| compound | symmetry | system | theory | volume [Å³/atom] | experiment |
|---|---|---|---|---|---|
| D022 Al3Ti | - | 6 GPa | PBE | 15.1 | - |
| B1 SY | - | - | PBE | 21.1 | volume = 20.65 Å³/atom (diffraction) |
| rhombohedral BiTe2Tl | R-3m | - | LDA | 32.3 | - |
| tetragonal Ru2TaTi | P4/mmm | - | MACE-MPA-0 (machine-learned potential) | 15.2 | - |
| wurtzite InP | P63mc | - | GFN1-xTB (tight binding) | 26.7 | InP (F-43m): volume = 25.03 Å³/atom (diffraction) |
| α-GeTe | R3m | at 2 GPa | MACE-MPA-0 (machine-learned potential) | 26.6 | GeTe (Fm-3m) at ambient pressure: volume = 26.81 Å³/atom (diffraction) |
| cubic CaF2 | Fm-3m | 20 GPa | PET-MAD-S 1.6 (machine-learned potential) | 11.5 | CaF2 (Fm-3m) at ambient pressure: volume = 13.58 Å³/atom (diffraction) |
| diamond cubic Sn | - | uniaxially strained by -1.6% along [110] | GFN1-xTB (tight binding) | 34.2 | unstrained Sn (Fd-3m): volume = 34.19 Å³/atom (diffraction) |
| NbPt | P63/mmc | - | r²SCAN | 19.0 | - |
| tetragonal CdS2Zn | P-4m2 | (001) biaxial strain, ε = +1.2% | RPBE | 24.0 | - |
| ZrAl | P4/mmm | - | PBE | 19.3 | - |
| rock-salt SrS | Fm-3m | -0.75% biaxial strain in the (001) plane | r²SCAN | 27.3 | unstrained SrS (Fm-3m): volume = 27.26 Å³/atom (diffraction) |
| trigonal Si3Sn | P3m1 | (0001) biaxial strain, ε = -1% | PBE | 23.5 | - |
| B1 BaTe | - | 1 GPa | PET-OMAD-S (machine-learned potential) | 40.6 | BaTe (Fm-3m) at ambient pressure: volume = 42.62 Å³/atom (diffraction) |
| blue gold (AuIn2) | - | 3 GPa | optB88-vdW | 23.9 | AuIn2 (Fm-3m) at ambient pressure: volume = 22.91 Å³/atom (diffraction) |
| quartz (O2Si) | P3121 | (0001) biaxial strain, ε = +0.5% | PBE | 13.5 | unstrained O2Si (P3221): volume = 12.55 Å³/atom (diffraction) |